Calculated properties

rhombohedral Hf$_{2}$CoCuGe$_{2}$ in R3m, #160, (11$\bar{2}$0)-oriented surface, film thickness 8.2 Å | HSE06 hybrid DFT (remark: doubtful: the step to a band edge, which was taken from another method's bands, may not hold here) | theoretical E$_{g}$^dir 0.378 eV
tetragonal BNbO$_{4}$ in I4$_{1}$/amd, #141, (110)-oriented surface, film thickness 4.4 Å | PBE0@PBE | theoretical E$_{g}$^dir 5.243 eV
orthorhombic BaAg$_{2}$SnSe$_{4}$ in I222, #23, (001)-oriented surface, film thickness 8.6 Å | DFT (PBEsol) | theoretical E$_{g}$^dir 0.866 eV
orthorhombic BN in Fmm2, #42, 2D sheet, 1-layer slab | optB88-vdW | theoretical E$_{g}$^dir 4.777 eV; vs expt.: BN (hexagonal (layered), P63/mmc): smallest direct gap = 6.42 eV (film, 300 K, photocurrent excitation spectroscopy)